formula & symmetry & theory & remark & longitudinal speed of sound in a polycrystal [km/s] & transverse speed of sound in a polycrystal [km/s] & elastic Debye temperature [K] & measured \\
\hline
TiRuIrAl & F-43m & PBEsol & - & 6.257 & 3.571 & 493.2 & - \\
Ti4Mn3Ir & Pmmm & r2SCAN & doubtful & 5.544 & 3.096 & 428.4 & - \\
cubic CsRbNb2N4 & F-43m, cubic & r2SCAN & - & 5.744 & 2.657 & 318.8 & - \\
cubic CrRuIrGa & F-43m, cubic & PET-OMat-S (machine-learned potential) & not the ground state & 5.521 & 2.971 & 411.8 & - \\
monoclinic RbAg2AuSe2 & C2/m, monoclinic & vdW-DF & doubtful: it relaxed to a cell whose proportions differ from the given one's by over 8% & 2.321 & 1.278 & 134.4 & - \\
rhombohedral VRuTe3 & R-3, rhombohedral & r2SCAN & - & 3.521 & 1.879 & 217.4 & - \\
triclinic HfZrSi4 & P-1, triclinic & PBEsol & - & 6.449 & 3.940 & 513.2 & - \\
cubic FeSi & Pm-3m, cubic & MACE-MPA-0 (machine-learned potential) & - & 9.063 & 4.846 & 743.9 & FeSi (P213): Debye temperature 690 K (from elastic constants, ultrasonic elastic constants) \\